crystal & space group & system & theory & remark & result & measured \\
\hline
Y$_{3}$Te$_{2}$S$_{2}$ & C2/m, monoclinic & - & r2SCAN+rVV10 & - & bare Drude plasma energy 2.95 eV; minimum unscreened ħω_p over polarizations 2.34 eV; first (lowest) plasmon energy 1.39 eV; extent of the optically clear region above the plasmon energy 0.66 eV; fraction of incident sunlight absorbed by an opaque specimen 69 %; visible transmittance T$_{vis}$ at a film thickness of 10 nm 68 % & - \\
CaRu$_{2}$GeP & I4mm, tetragonal & 99Ru Mössbauer effect & r2SCAN & - & δ(Ru) relative to metallic Ru -0.45 mm/s; signed quadrupole coupling constant (QCC) of Ru 0.38 mm/s; V$_{zz}$(Ru) 4.86 ×10²¹ V/m²; Ru quadrupolar asymmetry parameter η$_{Q}$ 0.24 & - \\
Mg3PdCu2 & P4/mmm & - & r2SCAN & - & reflectivity at 450 nm 67 %; reflectivity at 550 nm 79 %; reflectivity at 633 nm 72 %; reflectivity at 650 nm 75 % & - \\
KAlH4 & Pnma & - & r2SCAN & - & E$_{form}$ -0.27 eV/atom & formation enthalpy = -183.7 kJ/mol, or -0.3173 eV/atom (single crystal, 298 K) \\
Pt$_{2}$In$_{2}$Ga & Immm, orthorhombic & - & r2SCAN & - & interband ε$_{2}$ at 3 eV 9.1; interband ε$_{2}$ at 5 eV 9.6 & - \\
BaAu$_{2}$ZnIn & I-4m2, tetragonal & - & r2SCAN & - & Drude plasma frequency 5.09 eV; v$_{F}$,rms 7.01 ×10⁵ m/s; figure of merit ρ$_{0λ}$ 14.6 ×10⁻¹⁶ Ω m²; smallest principal plasma frequency 3.91 eV; maximum plasma frequency 5.59 eV; ρλ along the most favorable axis 12.1 ×10⁻¹⁶ Ω m² & - \\
TiNbPt$_{6}$ & P4/mmm, tetragonal & - & r2SCAN & - & titanium 3d density of states at the Fermi energy per eV per titanium atom 1.87; niobium 4d density of states at the Fermi energy per eV per niobium atom 1.94; platinum 5d density of states at the Fermi energy per eV per platinum atom 0.29 & - \\
layered perovskite Sr$_{2}$RuO$_{4}$ & I4/mmm, tetragonal & - & r2SCAN & - & elastic tensor component C$_{11}$ 314 GPa; elastic tensor component C$_{12}$ 63.0 GPa; elastic tensor component C$_{13}$ 79.4 GPa; elastic tensor component C$_{33}$ 252 GPa; elastic tensor component C$_{44}$ 64.7 GPa; elastic tensor component C$_{66}$ 58.1 GPa & C11 = 232 GPa (single crystal, 300 K, resonant ultrasound spectroscopy), C12 = 128 GPa (single crystal, 4 K, pulse-echo ultrasound), C13 = 71 GPa (300 K, resonant ultrasound spectroscopy), C33 = 257.2 GPa (tetragonal layered perovskite, single crystal, 4 K, resonant ultrasound spectroscopy), C44 = 65.7 GPa (300 K, resonant ultrasound spectroscopy), C66 = 65.5 GPa (tetragonal layered perovskite, single crystal, 4 K, resonant ultrasound spectroscopy) \\
Rb$_{2}$CdU$_{2}$Te$_{6}$ & C2/m, monoclinic & - & r2SCAN+rVV10 & - & energy offset ΔE to the next same-spin valence band 0.00 eV & - \\
Li3NdTm2Se6 & C2/m & - & r2SCAN & 4f levels left out & convex hull distance ΔE$_{hull}$ 5 meV atom⁻¹; mass per unit volume 5.80 g/cc & - \\
Mn$_{3}$B$_{4}$ & Immm, orthorhombic & - & r2SCAN & - & shear modulus 183 GPa; Young modulus 439 GPa; Poisson ratio 0.20; mass per unit volume 6.07 g/cc; bulk modulus −V(∂P/∂V) 240 GPa; universal elastic anisotropy (A$_{U}$) 0.13 & density = 6.12 g/cm³ \\
K4Np3PuS8 & R-3m & - & r2SCAN+rVV10 & - & net spin moment 1.06 μB/atom & - \\